Computed values

1. CeBiBr₆ (C2/m, #12): hybrid DFT (HSE06) calculated direct gap E_g^dir 3.88 eV
2. Cs₂HgSeBr₆ (I4/mmm, #139): hybrid DFT (HSE06) calculated direct gap E_g^dir 1.94 eV, calculated band gap with SOC 1.87 eV, calculated lowest direct bandgap including spin-orbit interaction 1.95 eV
3. CsCdNpS3 (Cmcm): r2SCAN+rVV10 calculated direct gap E_g^dir 1.29 eV, calculated band gap with SOC 1.17 eV
4. RbCoO2 (I-42d): r2SCAN+U calculated direct gap E_g^dir 1.34 eV
5. Ga₂Te₂Se (Cc, #9): hybrid DFT (HSE06) calculated direct gap E_g^dir 1.12 eV, calculated band gap with SOC 1.02 eV, calculated lowest direct bandgap including spin-orbit interaction 1.02 eV [experiment: Ga2Te2Se (defect zincblende with ordered vacancy planes, F-43m): band gap = 1.22 eV (optical transmission and reflectance)]
6. YHfCoAs2 (P63mc): hybrid DFT (HSE06) calculated direct gap E_g^dir 0.28 eV, calculated band gap with SOC 0.24 eV, calculated lowest direct bandgap including spin-orbit interaction 0.28 eV
7. CsCu₂SnCl₈ (P-1, #2): hybrid DFT (HSE06) calculated direct gap E_g^dir 0.96 eV, calculated band gap with SOC 0.91 eV
8. Cs₃LaBi₂O₆ (P-3m1, #164): hybrid DFT (HSE06) calculated direct gap E_g^dir 4.07 eV, calculated band gap with SOC 3.86 eV, calculated lowest direct bandgap including spin-orbit interaction 3.86 eV
9. BaInNbO5 (C2/c): hybrid DFT (HSE06) calculated direct gap E_g^dir 4.07 eV, calculated band gap with SOC 4.07 eV
10. Ca2LaRuO6 (P21/c): hybrid DFT (HSE06) calculated direct gap E_g^dir 2.86 eV
11. PdSe2Br2 (C2/m): hybrid DFT (HSE06) calculated direct gap E_g^dir 0.56 eV, calculated band gap with SOC 0.35 eV, calculated lowest direct bandgap including spin-orbit interaction 0.49 eV
12. C₇H₁₁N₃O₃ (P-1, #2): hybrid DFT (HSE06) calculated direct gap E_g^dir 3.64 eV, calculated band gap with SOC 3.64 eV
13. Cs₂TlCu₂Cl₇ (I4/mmm, #139): hybrid DFT (HSE06) calculated direct gap E_g^dir 1.52 eV
14. CsK4AgP2 (P63/mmc): hybrid DFT (HSE06) calculated direct gap E_g^dir 1.29 eV, calculated band gap with SOC 1.25 eV
15. SrMnN₂ (Cmce, #64): hybrid DFT (HSE06) calculated direct gap E_g^dir 1.18 eV
16. CsTiW₂O₈ (C2/m, #12): hybrid DFT (HSE06) calculated direct gap E_g^dir 2.21 eV, calculated band gap with SOC 2.09 eV
17. K2TlPuO6 (Fm-3m): DFT (r2SCAN) calculated direct gap E_g^dir 1.35 eV, calculated band gap with SOC 1.12 eV
18. Sr₂Cu₃O₅ (Immm, #71): hybrid DFT (HSE06) calculated direct gap E_g^dir 2.91 eV
19. TmPaSe₄ (C2/m, #12): hybrid DFT (HSE06) (remark: 4f levels left out) calculated direct gap E_g^dir 2.00 eV, calculated band gap with SOC 1.69 eV, calculated lowest direct bandgap including spin-orbit interaction 1.82 eV
20. CaV2O6 (Pmn21): hybrid DFT (HSE06) calculated direct gap E_g^dir 4.01 eV, calculated band gap with SOC 3.95 eV
21. KZnSbS₃ (P2₁/m, #11): hybrid DFT (HSE06) calculated direct gap E_g^dir 2.70 eV, calculated band gap with SOC 2.51 eV, calculated lowest direct bandgap including spin-orbit interaction 2.62 eV
22. barium yttrium oxide (Cmcm, #63): hybrid DFT (HSE06) calculated direct gap E_g^dir 4.44 eV, calculated band gap with SOC 4.40 eV
23. Tl₂Sr₂US₆ (C2/m, #12): hybrid DFT (HSE06) calculated direct gap E_g^dir 2.27 eV, calculated band gap with SOC 2.03 eV, calculated lowest direct bandgap including spin-orbit interaction 2.07 eV
24. CuCr₂O₆ (P-1, #2): hybrid DFT (HSE06) calculated direct gap E_g^dir 2.30 eV